* Sc$_{2}$CS (R3m), on the lattice of Ga2CS: LDA (remark: doubtful) average nearest-neighbor distance ⟨d$_{NN}$⟩ 2.080 Å, mean radius of the first coordination shell around the scandium site 2.046 Å
* Ta3VC2 (P63/mmc): AM05 density of states N(E) averaged over approximately E$_{F}$ ± 0.4 eV 0.748 states/eV per atom, maximum spin magnetic moment on a single atom 0.000 μ_B
* Rb$_{2}$PbSnIBr$_{5}$ (Pmmm): GGA-PBEsol D$_{calc}$ 4.199 g/cc, average nearest-neighbor distance ⟨d$_{NN}$⟩ 3.121 Å, a-axis lattice constant 5.784 Å, unit-cell edge length b 6.039 Å, lattice parameter c 11.59 Å, Rb-site bond length averaged over the 12 nearest neighbours 4.154 Å
* Hf$_{3}$CoRu$_{2}$B$_{3}$ (Amm2): GGA-PBEsol a-axis lattice constant 3.191 Å, unit-cell edge length b 11.07 Å, lattice parameter c 6.267 Å, D$_{calc}$ 12.44 g/cc, average nearest-neighbor distance ⟨d$_{NN}$⟩ 2.341 Å, minimum first-shell distance around Hf 2.479 Å
* elemental gallium-I, -1.6% uniaxial strain along [010]: MACE-MPA-0 (machine-learned potential) (remark: without LO-TO splitting) highest phonon wavenumber at q = 0 (without LO–TO splitting) 198 1/cm; vs expt.: unstrained Ga (Cmce): highest zone-centre phonon 246 cm⁻¹ (Raman scattering)
* Ga$_{2}$NP (P$\bar{3}$m1): LDA (VWN) density of states N(E) averaged over approximately E$_{F}$ ± 0.2 eV 0.335 states/eV per atom, average electron speed at the Fermi level 8.867 10⁵ m/s
* Al5Ga3Te4Se4, sheet, +1.6% biaxial strain in its plane: GGA-PBEsol strain energy 3.740 meV atom⁻¹, average in-plane stress σ$_{2D}$ (+ tensile, − compressive) 1.212 N/m
* Pb$_{3}$SnTi$_{2}$O$_{9}$ (P4mm), -1% biaxial strain in the (001) plane: GGA-PBEsol theoretical minimum vertical band gap 2.344 eV
* InAlN$_{2}$ (P3m1), +1% biaxial strain in the (0001) plane: LDA atomic volume 12.8 Å^3/atom
* AGS (R3m): PBEsol+D3 formation enthalpy -0.48 eV per atom; vs expt.: AgGaS2 (I-42d): formation enthalpy -302.8 kJ/mol (298 K, EMF)
* NaScZn4P4 (P2/m): PET-OMat-S (machine-learned potential) formation enthalpy -0.54 eV per atom
* Mg2Ag3In3 (P-6m2), +2.4% biaxial strain in the (0001) plane: PET-OMat-S (machine-learned potential) strain energy 3.807 meV atom⁻¹, ⟨σ$_{∥}$⟩ (tension positive) 1.262 GPa